Computed values

[optB88-vdW] orthorhombic ScCa3NSb2 in Immm, orthorhombic: electronic density of states near the Fermi level (within about 0.4 eV) = 0.073 states/eV per atom
[v2-sregTM] Mg4In4Sn in I4/mmm: electronic density of states near the Fermi level (within about 0.2 eV) = 0.439 states/eV per atom
[rMS-RPBEl] rhombohedral ZrPbSc2O6 in R3, rhombohedral, neutral vacancy on the zirconium sublattice, 70-atom cell, μi = μi(pure element) (remark: doubtful: it includes the strain energy of another functional's geometry): defect formation enthalpy ΔHf = 11.61 eV
[HSE06 hybrid DFT] antiferroelectric potassium cyanide: enthalpy of formation = -0.30 eV atom⁻¹; vs experimental value: KCN (Fm-3m): formation enthalpy = -113 kJ/mol, or -0.3904 eV/atom (298 K)
[TASK] RhTeBr in C2/m, sheet, 1 layer: conduction band minimum below the vacuum level = 3.91 eV
[DFT (PBEsol)] Sr2Au3ZnGa4 in P-4m2, neutral Au-on-Zn antisite, 40-atom cell, from the pure elements: defect formation enthalpy ΔHf = -0.55 eV
[r²SCAN0] delafossite CuGaO2 in R-3m, Mo substituting for Cu, 14.3% Mo: computed maximum gap around the Fermi energy = 2.033 eV, computed energy of the lowest unoccupied state relative to the highest occupied state = 2.033 eV, net μ_spin per cell = 5 μ_B; vs experimental value: undoped CuGaO2 (R-3m): band gap = 2.55 eV (powder, optical absorption)
[BEEF-vdW] Ti2NbPd8 in P-1, Au substituting for Pd (site 1 of 4), 1 in 24 (remark: doubtful: it includes the strain energy of another functional's geometry): substitutional energy = 0.28 eV